LaCu2Sn2 (P4/nmm): theory against experiment

### Lattice constant c
| source | value | notes |
|---|---|---|
| r2SCAN | 10.64 Å | calculated |
| PBE | 10.71 Å | calculated |
| PBEsol | 10.53 Å | calculated |
| experiment | 10.523 Å | CaBe2Ge2 type |
| experiment | 10.509 Å | diffraction |

### Volume
| source | value | notes |
|---|---|---|
| PBE | 21.93 Å³/atom | calculated |
| PET-MAD-S 1.6 (machine-learned potential) | 21.33 Å³/atom | calculated |
| PET-OMAD-S (machine-learned potential) | 20.79 Å³/atom | calculated |
| r2SCAN | 21.47 Å³/atom | calculated |
| PET-OMat-S (machine-learned potential) | 21.74 Å³/atom | calculated |
| PBEsol | 20.85 Å³/atom | calculated |
| experiment | 20.94 Å³/atom | diffraction |

### Lattice constant a
| source | value | notes |
|---|---|---|
| PBE | 4.524 Å | calculated |
| r2SCAN | 4.492 Å | calculated |
| PBEsol | 4.451 Å | calculated |
| experiment | 4.464 Å | diffraction |
| experiment | 4.485 Å | CaBe2Ge2 type |